Computed values

Mn₃WO₆ (space group R3, No. 146) by DFT (PBEsol) -> ρ 6.741 g/cm³, ⟨dNN⟩ 1.974 Å, lattice parameter a 5.204 Å, c-axis lattice parameter 14.01 Å, ⟨dNN⟩ (W site, 6-fold coordination) 1.957 Å; vs experiment: a = 5.323, c = 14.059 Å (Ni3TeO6-type, 290 K, hexagonal setting, combined synchrotron X-ray and neutron powder Rietveld refinement)
Ca₃Ru₂MnO₉ (space group P1, No. 1) by PBE+U -> maximum local spin moment 4.430 μ_B
In2AsSb (space group P-4m2), -2.25% biaxial strain in the (100) plane by PET-OMAD-S+D3(BJ) (machine-learned potential) -> ΔE vs. the undeformed cell 8.923 meV/atom, average in-plane stress (σxx + σyy)/2 (tensile > 0) -2.074 GPa
CdAg₂ (space group Fd3̄m, No. 227) by MACE-MPA-0 (machine-learned potential) -> enthalpy of formation 0.03 eV per atom
Sc₂InAlO₆ (space group R3, No. 146), +1% (0001) biaxial strain by DFT (PBEsol) -> cell volume per atom 11.1 A^3/atom
Ba₃SrNb₂O₉ (space group P3̄m1, No. 164), +3% (0001) biaxial strain by DFT (PBE) -> cell volume per atom 16.6 A^3/atom; vs experiment: unstrained Ba3SrNb2O9 (P63/mmc): volume = 16.33 Å³/atom (diffraction)
anti-Ruddlesden-Popper Sr4Sb2O (space group I4/mmm), +6.75% shear strain between [100] and [001] by mBJ -> theoretical band gap 1.33 eV
GaAlO₃ (space group R3c, No. 161), -3% (0001) biaxial strain by DFT (PBE) (remark: doubtful) -> average in-plane stress (σxx + σyy)/2 (tensile > 0) -16.23 GPa
Mg2Pb (space group Fm-3m) by DFT (PBE) (remark: doubtful) -> N(E) within ~0.2 eV of EF 0.097 states/eV per atom
FePt₂Ni₉ (space group P4/mmm, No. 123), +3% (110) biaxial strain by DFT (PBEsol) -> N(E) within ~0.4 eV of EF 1.308 states/eV per atom, electron spin polarization in an energy window around EF -52.69 %, maximum local spin moment 2.877 μ_B, ΔE vs. the undeformed cell 25.94 meV/atom, average in-plane stress (σxx + σyy)/2 (tensile > 0) 12.02 GPa
SrZrPt₂Ga₂ (space group Imm2, No. 44), at 0.5 GPa by DFT (PBE) -> N(E) within ~0.2 eV of EF 0.598 states/eV per atom
Zn₄SnSiO₈ (space group P2/m, No. 10) by TPSS (remark: doubtful: it includes the strain energy of another functional's geometry) -> enthalpy of formation -1.69 eV per atom
CdHgAsBr (space group R3m, No. 160) by DFT (PBE) -> enthalpy of formation -0.26 eV per atom
MgI2 (space group R-3m), -0.8% biaxial strain in the (0001) plane by SevenNet-l3i5+D3(BJ) (machine-learned potential) -> lowest optical-branch frequency at the BZ center (negative for an imaginary mode) 58.40 cm-1
Fe₆Co (space group C2/m, No. 12), uniaxial [001] strain of -1% by MEAM (force field) -> cell volume per atom 11.6 A^3/atom
Ba2AlNbO6 (space group Fm-3m) by DFT (PBEsol) -> static dielectric constant ε0 25.8
akimotoite (MgSiO3) (space group R-3), +3% biaxial strain in the (0001) plane, other dimensions held by DFT (PBEsol) -> theoretical band gap 5.12 eV; vs experiment: unstrained MgSiO3 (enstatite, Pbca): band gap = 8.8 eV (300 K, normal-incidence specular reflectance)
MgZnO₂ (space group P3m1, No. 156), at 5 GPa by rigid-ion Morse (force field) -> cell volume per atom 11.5 A^3/atom
Ga5P4As (space group R3m) by DFT (PBEsol) -> theoretical band gap 1.21 eV; vs experiment: GaP0.8As0.2 (alloy, F-43m): band gap = 2.06 eV (polycrystal, indirect, photovoltaic and luminescence)
HfZrSe₄ (space group C2/m, No. 12), +1% (100) biaxial strain by PBE+D3(BJ) (remark: without LO-TO splitting) -> highest phonon wavenumber at q = 0 (without LO–TO splitting) 232 cm-1
Ru₄Ge₃Si (space group R3, No. 146), -1% (0001) biaxial strain by DFT (PBE) -> cell volume per atom 14.1 A^3/atom
RbCsPtI₆ (space group F4̄3m, No. 216) by PET-OMat-S (machine-learned potential) -> longitudinal wave speed cL in a polycrystal 1.723 km s⁻¹, speed of sound (shear waves, polycrystal) 0.917 km s⁻¹, θD^el 86.57 K
In₂O₂BrI (space group P4mm, No. 99) by DFT-LDA -> theoretical band gap 0.00 eV
Ni₃Sn₂Sb₂ (space group Cm, No. 8), +1.5% (001) biaxial strain by DFT (PBEsol) -> N(E) within ~0.2 eV of EF 0.430 states/eV per atom, ΔE vs. the undeformed cell 4.318 meV/atom, average in-plane stress (σxx + σyy)/2 (tensile > 0) 2.605 GPa
Ag3As (space group Pmm2), +2% biaxial strain in the (001) plane by rev-vdW-DF2 -> cell volume per atom 18.4 A^3/atom
InGa₂P₃ (space group Imm2, No. 44) by HSE06@PBE -> theoretical band gap 2.09 eV
CsScSeTe (space group Fmmm, No. 69), using the CsAlSeTe cell parameters by DFT (PBEsol) -> theoretical minimum direct band gap 1.517 eV
SrCuSb (space group P6₃/mmc, No. 194), uniaxial [0001] strain of -2% by DFT (PBE) -> N(E) within ~0.2 eV of EF 0.051 states/eV per atom, ΔE vs. the undeformed cell 1.744 meV/atom, uniaxial stress σ (positive in tension) -1.087 GPa
Bi2RuFeO6 (space group R3), -2% biaxial strain in the (11-20) plane by DFT (PBEsol) (remark: doubtful) -> N(E) within ~0.2 eV of EF 0.630 states/eV per atom, electron spin polarization in an energy window around EF 19.88 %
SnTiC₂ (space group R3̄m, No. 166), at 3 GPa by DFT (PBE) -> cell volume per atom 11.9 A^3/atom
Lu₂CoTiO₆ (space group Fm3̄m, No. 225) by HSE06 hybrid DFT (remark: doubtful: the run may have ended in a false, metastable or unconverged electronic or spin state) -> magnetic moment 0.09 μB/atom
Ga₂AlN₂Sb (space group P3m1, No. 156) by PET-OMat-S (machine-learned potential) -> elastic stiffness constant C11 166.3 GPa, elastic stiffness constant C12 71.86 GPa, elastic stiffness constant C13 -1.87 GPa, elastic stiffness constant C33 26.86 GPa, elastic stiffness constant C44 -1.01 GPa